Simulation summary

- hexagonal Nb3TiS6 (space group P6_322, No. 182): PBE ΔEf -1.28 eV atom⁻¹
- triclinic vanadium sesquioxide (space group P-1, No. 2): r²SCAN+U mean atomic volume 10.4 Å³ per atom [lab value: V2O3 (R-3c): volume = 9.88 Å³/atom (diffraction)]
- tetragonal Mn2CoCs2Te4 (space group P4_222, No. 93): r²SCAN+rVV10 density ρ 5.20 g/cm3, energy above the lowest-energy combination of other phases 37 meV atom⁻¹, atomisation energy per atom 3.39 eV atom⁻¹
- double perovskite cesium silver indium bromide: G₀W₀@r²SCAN, before the exciton one-shot GW bandgap before subtracting the exciton binding energy 1.78 eV
- orthorhombic BeSm2SrO5 (space group Pna2_1, No. 33): HSE06 (remark: 4f levels left out) theoretical band gap Eg 5.46 eV
- monoclinic TiTeI (space group P2_1/m, No. 11): r²SCAN+rVV10 (remark: the magnetic order is undecided) energy of the lowest non-ferromagnetic order relative to the ferromagnetic state 3.8 meV per magnetic atom
- cubic Ir3LuB (space group Pm-3m, No. 221): r²SCAN density ρ 17.46 g/cm3, energy above the lowest-energy combination of other phases 29 meV atom⁻¹, DOS(EF) 0.45 per eV per atom
- hexagonal CuMn6Sb6 (space group P-62m, No. 189): r²SCAN ΔEf -0.17 eV atom⁻¹
- orthorhombic NiLi2O3 (space group Immm, No. 71): r²SCAN ΔEf -1.56 eV atom⁻¹
- cubic perovskite sodium tantalate: PBE density ρ 6.65 g/cm3, energy above the lowest-energy combination of other phases 14 meV atom⁻¹, atomisation energy per atom 6.35 eV atom⁻¹ [lab value: NaTaO3 (Pnma): density = 7.127 g/cm³ (single crystal)]
- orthorhombic sodium peroxide (space group Immm, No. 71): PBE K0 45 GPa
- Fe4SiO5(PO4)F (space group Pmn21): r²SCAN+U transport spin polarization for the optimal current direction 0.0 %, maximum altermagnetic splitting ΔE_max 0.00 eV, average altermagnetic spin splitting 0.000 eV, stabilization energy of the best altermagnetic state over the best non-altermagnetic state -4.9 meV per magnetic atom